DFT-PBEsol gives rhombohedral Rb2TeCl3Br3 (R3m, No. 160) an average volume per atom of 31.9 Å^3/atom.
DFT-PBEsol predicts that hexagonal AuCo2Sn (P-6m2, No. 187) (spins alternating (0001) planes) has an average volume per atom of 15.9 Å^3/atom.
DFT-r2SCAN predicts that cubic ErNi4Ag (F-43m, No. 216) (-1.5% biaxial strain in the (001) plane) (remark: doubtful: the run may have ended in a false, metastable or unconverged electronic or spin state) has an average volume per atom of 13.5 Å^3/atom.
WC gives rutile GeO2 (P4_2/mnm, No. 136) (+1.6% uniaxial strain along [100]) an average volume per atom of 9.7 Å^3/atom. Experiment gives unstrained GeO2 (P42/mnm) a volume of 9.26 Å³/atom (diffraction).
PET-OMat-S (machine-learned potential) gives trigonal Co6Ag (P-3m1, No. 164) an average volume per atom of 11.9 Å^3/atom.
MACE-MPA-0 (machine-learned potential) predicts that Ba2SnTiO6 (P4/mmm) has an average volume per atom of 13.8 Å^3/atom.
PET-OMAD-S (machine-learned potential) gives orthorhombic AuAg2Bi2 (Cmce, No. 64) an average volume per atom of 22.5 Å^3/atom.
PET-OMat-S (machine-learned potential) predicts that monoclinic Ni4Hg3Sn3 (P2/m, No. 10) (+0.75% biaxial strain in the (001) plane) has an average volume per atom of 18.4 Å^3/atom.
TPSS gives Bi2ScAlO6 (P4/mmm) (at 16 GPa) an average volume per atom of 11.1 Å^3/atom.
DFT-PBEsol gives CuWO3 (Pm-3m) an average volume per atom of 11.5 Å^3/atom.
EAM (force field) predicts that rhombohedral Co2Cu3 (R-3m, No. 166) has an average volume per atom of 11.6 Å^3/atom.
PET-OMat-S (machine-learned potential) predicts that LaPd2Ge2 (I4/mmm) has an average volume per atom of 19.9 Å^3/atom.
revPBE gives MgCd5Se6 (P3m1) an average volume per atom of 30.8 Å^3/atom.
GFN1-xTB (tight binding) gives monoclinic PtNi3Si4 (Pm, No. 6) (remark: doubtful: it relaxed to a cell whose proportions differ from the given one's by over 8%) an average volume per atom of 14.5 Å^3/atom.
DFT-PBE gives LaScAl2O6 (P4/mmm) (at 5 GPa) an average volume per atom of 10.2 Å^3/atom.
DFT-PBE gives trigonal Hf3Mo3CN5 (P3m1, No. 156) an average volume per atom of 11.0 Å^3/atom.
DFT-r2SCAN predicts that tetragonal GaAl2PAs2 (I-4m2, No. 119) (+2% biaxial strain in the (001) plane) has an average volume per atom of 22.4 Å^3/atom.
PET-OMAD-S+D3(BJ) (machine-learned potential) gives β-Sn3N4 (P6_3/m, No. 176) (-2% biaxial strain in the (0001) plane) an average volume per atom of 15.9 Å^3/atom.
PBE+D3(BJ) gives trigonal ordered WS0.75Se1.25 (P3m1, No. 156) (-1% biaxial strain in the (0001) plane) an average volume per atom of 18.6 Å^3/atom.
rigid-ion Morse (force field) gives cubic perovskite CaZrO3 (at 4.5 GPa) an average volume per atom of 13.7 Å^3/atom. Experimentally, CaZrO3 (Pm-3m) at ambient pressure has a volume of 12.99 Å³/atom (diffraction).
vdW-DF-cx predicts that trigonal Zn2NBr (P3m1, No. 156) has an average volume per atom of 17.7 Å^3/atom.
DFT-PBE predicts that SnSi5 (P3m1) has an average volume per atom of 22.8 Å^3/atom.
rigid-ion Morse (force field) predicts that orthorhombic ordered Ge0.25Si0.75O2 (Pmmm, No. 47) (-1.5% uniaxial strain along [001]) has an average volume per atom of 8.5 Å^3/atom.
PET-MAD-S 1.6 (machine-learned potential) predicts that monoclinic LiBO2 (P2_1/c, No. 14) (-0.5% biaxial strain in the (001) plane) has an average volume per atom of 9.2 Å^3/atom. Measurements on unstrained LiBO2 (P21/c) find a volume of 9.26 Å³/atom (diffraction).